## orthorhombic TaWMo2S8 (Imm2, No. 44), +1.2% biaxial strain parallel to (010)
PBE+D3(BJ) results
DOS near E_F (about ±0.4 eV): 0.214 states/eV per atom
strain energy E_s: 4.387 meV per atom
mean biaxial stress (tension positive): 3.220 GPa

## rhombohedral RuCo3Si8 (R-3m, No. 166), at 7.5 GPa
AM05 results
DOS near E_F (about ±0.4 eV): 0.340 states/eV per atom

## cubic MnZn4 (Im-3m, No. 229), +1% axial strain in the [001] direction
PBEsol results
remark: not the ground state; doubtful
DOS near E_F (about ±0.4 eV): 0.756 states/eV per atom

## tetragonal CuMnSb (I-4m2, No. 119), -4.5% strain along the [100] axis, no transverse cell relaxation
PBE results
DOS near E_F (about ±0.4 eV): 0.344 states/eV per atom
largest single-site spin moment (m_max): 4.218 μ_B
experiment: unstrained CuMnSb (cubic half-Heusler, F-43m): ordered moment = 3.9 μB (for Mn)